| Formula | Space group | Method | Remark | Result | expt. |
|---|---|---|---|---|---|
| CuAu-type CuGaS2 | - | HSE | - | calculated smallest direct band-gap energy Eg,dir 1.79 eV | CuGaS2 (chalcopyrite, I-42d): band gap = 2.44 eV |
| CrVO5 | P2_1/m, no. 11 | r²SCAN+U+rVV10 | - | calculated smallest direct band-gap energy Eg,dir 1.10 eV | - |
| delafossite YCuO2 | R-3m, no. 166 | HSE | - | calculated smallest direct band-gap energy Eg,dir 4.02 eV; calculated fundamental gap including spin–orbit effects 3.90 eV | YCuO2 (phase not stated): optical gap = 3.5 eV |
| ordered BaSr1.5Ca0.5B2O6 | P2/m, no. 10 | HSE | - | calculated smallest direct band-gap energy Eg,dir 5.35 eV; ρ 4.49 g/cm³; signed distance to the hull of all other phases (positive above) 29 meV per atom | - |
| NaFeAs2O7 | P2_1/c, no. 14 | r²SCAN+U | - | calculated smallest direct band-gap energy Eg,dir 3.03 eV | - |
| BaLaAlO4 | Pnma, no. 62 | HSE | - | calculated smallest direct band-gap energy Eg,dir 4.43 eV; calculated fundamental gap including spin–orbit effects 4.30 eV; ρ 6.41 g/cm³; signed distance to the hull of all other phases (positive above) 41 meV per atom | - |
| B1 MgSe | - | HSE | - | calculated smallest direct band-gap energy Eg,dir 3.55 eV; calculated fundamental gap including spin–orbit effects 2.51 eV | MgSe (zinc blende, F-43m): band gap = 4.05 eV (300 K) |
| YCoWO6 | Pna2_1, no. 33 | r²SCAN | - | calculated smallest direct band-gap energy Eg,dir 1.32 eV | - |
| NaAlSi2As4 | I-4, no. 82 | HSE | - | calculated smallest direct band-gap energy Eg,dir 1.40 eV; calculated fundamental gap including spin–orbit effects 1.30 eV | - |
| Cs2AgVTe4 | Fddd, no. 70 | HSE | - | calculated smallest direct band-gap energy Eg,dir 1.71 eV; calculated fundamental gap including spin–orbit effects 1.37 eV | - |
| Ba2PbGe2O7 | P-1, no. 2 | HSE | - | calculated smallest direct band-gap energy Eg,dir 4.77 eV | - |
| RbCuS2 | Cmcm, no. 63 | r²SCAN | - | calculated smallest direct band-gap energy Eg,dir 1.15 eV; calculated fundamental gap including spin–orbit effects 1.07 eV | - |
| TeO3 | Fd-3m, no. 227 | HSE | - | calculated smallest direct band-gap energy Eg,dir 2.60 eV; calculated fundamental gap including spin–orbit effects 2.22 eV; ρ 4.69 g/cm³; signed distance to the hull of all other phases (positive above) -19 meV per atom | TeO3 (R-3c): density = 5.08 g/cm³ (288 to 298 K); TeO3 (VF3-type rhombohedral (phase I, beta-TeO3), R-3c): band gap = 3.25 eV (powder) |
| GeWO4 | Pnna, no. 52 | r²SCAN | - | calculated smallest direct band-gap energy Eg,dir 1.68 eV | - |
| Ca2AlTaO6 | P2_1/c, no. 14 | HSE | - | calculated smallest direct band-gap energy Eg,dir 5.96 eV | - |
| MgIn2Se4 | Fd-3m | HSE | - | calculated smallest direct band-gap energy Eg,dir 1.84 eV | - |
| Sr2ZrSnSi2O10 | P-1, no. 2 | HSE | - | calculated smallest direct band-gap energy Eg,dir 6.03 eV; ρ 4.71 g/cm³; signed distance to the hull of all other phases (positive above) 14 meV per atom | - |
| CsThAgPo3 | P2_1/m, no. 11 | HSE | - | calculated smallest direct band-gap energy Eg,dir 1.22 eV; calculated fundamental gap including spin–orbit effects 0.72 eV | - |
| KMnS2 | P-1, no. 2 | r²SCANh | - | calculated smallest direct band-gap energy Eg,dir 1.94 eV; ρ 2.52 g/cm³; signed distance to the hull of all other phases (positive above) 26 meV per atom | - |
| Cs3AsO | Cm, no. 8 | HSE | - | calculated smallest direct band-gap energy Eg,dir 1.11 eV | - |
| Zr2N2Po | P2_1/m, no. 11 | HSE | - | calculated smallest direct band-gap energy Eg,dir 1.12 eV; calculated fundamental gap including spin–orbit effects 0.47 eV | - |
| ordered RuTe0.25Se1.75 | P2_1, no. 4 | HSE | - | calculated smallest direct band-gap energy Eg,dir 1.17 eV; calculated fundamental gap including spin–orbit effects 1.02 eV | - |
| K6FeSi8 | P-1, no. 2 | HSE | - | calculated smallest direct band-gap energy Eg,dir 1.36 eV | - |
| PbS | P4/ncc, no. 130 | HSE | - | calculated smallest direct band-gap energy Eg,dir 1.87 eV | PbS (rocksalt, Fm-3m): smallest direct gap = 0.41 eV (300 K) |
| Pr4Th6H6Se15 | P6_3/m, no. 176 | HSE | 4f levels left out | calculated smallest direct band-gap energy Eg,dir 1.64 eV | - |
| Rb2NpO4 | I4/mmm | r²SCAN | - | calculated smallest direct band-gap energy Eg,dir 1.67 eV | - |
| NaMgP | P4/nmm | HSE | - | calculated smallest direct band-gap energy Eg,dir 2.42 eV; ρ 2.04 g/cm³; signed distance to the hull of all other phases (positive above) -100 meV per atom | - |
| Al2VO4 | Imma, no. 74 | r²SCAN+U | - | calculated smallest direct band-gap energy Eg,dir 1.55 eV | - |
| BeAl2Si2C4 | P6_3/mmc, no. 194 | HSE | - | calculated smallest direct band-gap energy Eg,dir 2.50 eV; ρ 3.05 g/cm³; signed distance to the hull of all other phases (positive above) 102 meV per atom | - |
| Ni3V2O8 | P4_332, no. 212 | HSE | - | calculated smallest direct band-gap energy Eg,dir 4.08 eV; ρ 4.83 g/cm³; signed distance to the hull of all other phases (positive above) 14 meV per atom | Ni3V2O8 (Cmce): density = 4.86 g/cm³ (powder, X-ray density, X-ray and neutron diffraction); Ni3V2O8 (Kagome staircase, commensurate antiferromagnetic state, Cmce): band gap = 2.35 eV (single crystal, 1.6 K, optical absorption) |
| CsVF6 | R-3, no. 148 | HSE | - | calculated smallest direct band-gap energy Eg,dir 5.23 eV | - |
| B2AsP | Pmc2_1, no. 26 | HSE | - | calculated smallest direct band-gap energy Eg,dir 1.76 eV; calculated fundamental gap including spin–orbit effects 1.47 eV | - |